Simulation summary

Crystal & Symmetry & System & Functional & Remark & Result & measured \\
\hline
rhombohedral double perovskite Ba2BiSbO6 & - & - & PBEsol & - & lowest optical phonon at the zone centre (negative if imaginary) 19.60 cm⁻¹ & - \\
HfTa2WC4 & No. 160 & - & PBEsol & - & density 14.53 g/cm³; mean distance to the nearest neighbour 2.215 Å; lattice constant a 3.149 Å; lattice constant c 30.83 Å; mean distance from the W site to its 6 nearest neighbours 2.191 Å & - \\
MgFeO3 & No. 148 & +1% (0001) biaxial strain & SevenNet-l3i5 (machine-learned potential) & - & energy relative to the unstrained cell 1.452 meV/atom; mean in-plane stress, positive in tension 2.262 GPa & - \\
Ba2RuTaO6 & No. 123 & - & PBEsol & - & net magnetic moment 0.10 μB/atom & - \\
SrNaIn2 & No. 225 & - & PBE & - & volume 30.6 Å³/atom & - \\
ZnSnO3 & No. 155 & under 2.5 GPa pressure & PBEsol & - & computed band gap 1.14 eV & ZnSnO3 (R-3) at ambient pressure: band gap 3.7 eV (powder, optical absorption) \\
ScAlN2 & P3m1 & at 15 GPa & PBE0 & - & computed band gap 3.73 eV & - \\
Sc2GeSiO7 & No. 8 & - & PBEsol & - & density 3.820 g/cm³; mean distance to the nearest neighbour 1.763 Å; lattice constant b 8.649 Å; lattice constant c 4.850 Å; β of the conventional cell 102.0 °; mean distance from the Sc site to its 6 nearest neighbours 2.118 Å & - \\
BaAl2SnO6 & No. 155 & - & MACE-MPA-0 (machine-learned potential) & - & volume 11.6 Å³/atom & - \\
Mo3ReS8 & No. 187 & - & r²SCAN & doubtful: it includes the strain energy of another functional's geometry & formation energy -0.82 eV/atom & - \\
LiMgF2 & No. 123 & under 10 GPa pressure & WC & - & computed band gap 0.00 eV & - \\
ZrGeO4 & P-4m2 & - & rigid-ion Morse (force field) & without LO-TO splitting & highest zone-center phonon frequency 1000 cm-1 & ZrGeO4 (I41/a): highest zone-centre phonon 802 cm⁻¹ (powder, Raman spectroscopy) \\
WAl3 & No. 139 & - & PBEsol & - & density 7.348 g/cm³; mean distance to the nearest neighbour 2.697 Å; lattice constant a 3.815 Å; lattice constant c 8.223 Å; mean distance from the W site to its 12 nearest neighbours 2.769 Å & - \\
ZrSe2 & No. 225 & - & PBEsol & - & mean Fermi velocity 3.434 10⁵ m/s & - \\
In2CO3 & P63/mcm & - & PBE & - & computed band gap 0.00 eV & - \\
InGa2Sb2As & No. 8 & - & PET-MAD-S 1.6 (machine-learned potential) & without LO-TO splitting & highest zone-center phonon frequency 243 cm-1 & - \\